Computed values

GGA-PBEsol predicts that the (100) facet of La₄RuAu [C2/c] (8.3 Å thick film) has a calculated band gap of 0.0 eV.
r²SCAN predicts that neutral Pt on the Sn site (PtSn) in TiPt₆Sn [P4/mmm] (supercell size: 32 atoms, reference: pure elements) has a defect formation energy of 1.4 eV.
GGA-PBEsol predicts that Ti₂Ni₂Ag [P4/mbm] has a density of states within about 0.4 eV of the Fermi level of 0.843 states/eV per atom.
r²SCAN predicts that Pd replacing Ir (Pd_Ir) (site 2 of 2) in VCrIr₆ [P6̄m2] (1 out of 18) has a density of states within about 0.4 eV of the Fermi level of 0.665 states/eV per atom.
LAK gives a sheet of VNICl₃ an electron affinity of 5.4 eV.
r²SCAN predicts that the (11-20) surface of Pb4GeTe5 [R-3m] (8.9 Å film) has an electron affinity of 3.8 eV.
GGA-PBEsol predicts that the (101) surface of Sc5Cu4Al [P4/mmm] (12.6 Å film) has a surface energy of 1.8 J/m².
r²SCAN gives ordered Mg₀.₅Cd₀.₅Te₀.₅Se₀.₅ [Cc] a calculated band gap of 2.0 eV.
SevenNet-0 (machine-learned potential) gives chalcopyrite cadmium germanium phosphide [I4̄2d] a bulk modulus of 61 GPa.
r²SCAN predicts that the (110) facet of Ru₄PdSi₅ [P4/mmm] (8.2 Å thick film) has a mean distance to the nearest neighbour of 2.451 Å, a distance between the film's outermost nuclei of 6.377 Å and a shortest distance between two atoms of 2.363 Å.
rMS-RPBEl predicts that the (110) facet of TaPd₂Cu [P4/mmm] (10.0 Å thick film) has a work function of 4.3 eV.
r²SCAN predicts that alpha-PbO2-type SnO2 [Pbcn] has a calculated smallest direct gap of 2.084 eV. Measurements on SnO2 (Pbcn) find a band gap of 3.74 eV (film, optical transmission).
r²SCAN gives neutral vanadium on the Mo site in V₂Mo [Fd3̄m] (24-atom supercell, Mo-rich conditions) a defect formation energy of 0.0 eV.
r²SCAN gives VRu₄Si₃ [P4/mmm] a lattice constant a of 4.142 Å and a lattice constant c of 5.875 Å.
HSE gives Te substituting for Ta in M-type LuTaO4 [C2/c] (1 in 4) a calculated widest gap near the Fermi level of 2.238 eV, a calculated gap between filled and empty levels of 1.341 eV, a net spin moment of the cell of 1 μB and a largest spin moment on one atom of 0.185 μB.
optPBE-vdW gives La₃IrPt [C2/m] a density of states within about 0.2 eV of the Fermi level of 0.697 states/eV per atom.
r2SCAN+SOC gives the (100) facet of Au₃Ag [I4/mmm] (8.1 Å thick film) a calculated band gap of 0.0 eV.
r2SCAN+D4 predicts that a sheet of Sb₂S₂Te [R3̄m] (3-layer) has an ionization potential of 5.9 eV.
AM05 predicts that Bi replacing Ge (BiGe) in La₃GeS₂ [P3̄m1] (1 out of 4) has a density of states within about 0.4 eV of the Fermi level of 0.530 states/eV per atom.
r²SCAN gives TaNi2Al5 [I4/mmm] an energy of formation of -0.5 eV per atom.
HSE predicts that a neutral missing H atom (VH) in Cs₂NaScH₆ [Fm3̄m] (supercell of 40 atoms) has a calculated widest gap near the Fermi level of 2.956 eV, a calculated gap between filled and empty levels of 1.110 eV, a net spin moment of the cell of 1 μB and a largest spin moment on one atom of 0.155 μB.
DFT-LDA predicts that La₇In [Fm3̄m] has a density of states within about 0.4 eV of the Fermi level of 1.311 states/eV per atom.
HISS+SOC gives the (100) surface of Mg2HgZnS4 [I-42m] (5.7 Å film) an electron affinity of 3.4 eV.
HSE gives the (010) facet of YTaN₂ [Pnma] (6.4 Å thick film) a work function of 3.3 eV.
r²SCAN predicts that TaCu₂Zn₃ [P4/mmm] has a lattice constant a of 2.847 Å, a lattice constant c of 10.01 Å, a density of 10.32 g/cm³, a mean distance to the nearest neighbour of 2.569 Å and a shortest distance between two atoms of 2.520 Å.
r²SCAN gives Pd substituting for Ge in Fe13Ge3 [Pm-3m] (1 in 6) a lattice constant a of 5.794 Å, a mean distance from the doped site to its 8 nearest neighbours of 2.546 Å and a change in volume per atom of 1.441 %.
r²SCAN predicts that the (101) facet of tetragonal scheelite bismuth vanadate (14.0 Å thick film) has a calculated smallest direct gap of 2.710 eV.
r2SCAN0 gives CsRbAgAuSSe [P1] (remark: doubtful: it includes the strain energy of another functional's geometry) an energy of mixing from CsRbAg2SSe and CsRbAu2SSe in the Amm2 structure of -11.04 meV/atom.
vdW-DF2 predicts that the (100) facet of Rb₂AgVSe₄ [Fddd] (7.4 Å thick film) (remark: doubtful) has a work function of 4.4 eV.
mTASK gives a sheet of BiScTe₃ [R3m] (1L) a calculated band gap of 1.0 eV.
HSE predicts that the (100) facet of trirutile-type nickel tantalate (9.5 Å thick film) has a net moment of 0.2 μB per atom.
r2SCAN+rVV10 gives a sheet of Bi₂SSeI₂ [Pm] (1L) a calculated smallest direct gap of 2.417 eV.